First-principles data

ordered GaP₀.₇₅As₀.₂₅ in P4̄m2, (001)-plane biaxial strain: -2.4% by DFT-PBE → theoretical minimum vertical band gap 1.542 eV
defect chalcopyrite CdAl2Te4 in I-4, +3% biaxial strain in the (001) plane by hybrid DFT (HSE06) → theoretical minimum vertical band gap 2.454 eV
AlB₅P₆ in P6̄m2 by hybrid DFT (HSE06) → theoretical minimum vertical band gap 1.135 eV
Al₄PAs₂Sb in Pm, uniaxial strain ε = +0.8% along [001] by hybrid DFT (HSE06) → theoretical minimum vertical band gap 1.427 eV
BiSbO₄ in P2₁/c, (001)-plane biaxial strain: -4.5% by PBE+D3(BJ) → theoretical minimum vertical band gap 1.623 eV
ordered Ga₀.₇₅Al₀.₂₅N in P3m1 by GW (G0W0 from PBE) → theoretical minimum vertical band gap 3.630 eV [measured: Ga0.75Al0.25N (alloy, P63mc): band gap 3.95 eV (film, 106 nm, 300 K, spectroscopic ellipsometry)]
GeSi4C5 in R3m by DFT-PBEsol → theoretical minimum vertical band gap 3.001 eV
ZnSe in P63mc, on the lattice of MnSe by PBE0 → theoretical minimum vertical band gap 2.495 eV [measured: unstrained ZnSe (wurtzite, P63mc): band gap 2.8 eV]